First-principles data

formula  symmetry  case  experiment  functional  result
CaIn$_{2}$Te$_{4}$  I$\bar{4}$  -  -  hybrid DFT (HSE06)  calculated E$_{gap}$ 1.73 eV
Si$_{5}$C$_{3}$  Pm  +2% uniaxial deformation along [100]  -  GFN1-xTB (tight binding)  V/N 13.9 A^3/atom
As2S3  C2/m  on the lattice of As2Se3  unstrained As2S3 (amorphous, glass): band gap 2.5 eV  hybrid DFT (HSE06)  calculated E$_{gap}$ 1.15 eV
3R-WS2  R3m  at 4.5 GPa  WS2 (R3m) at ambient pressure: volume 17.74 Å³/atom (diffraction)  MACE-MPA-0+D3(BJ) (machine-learned potential)  V/N 16.5 A^3/atom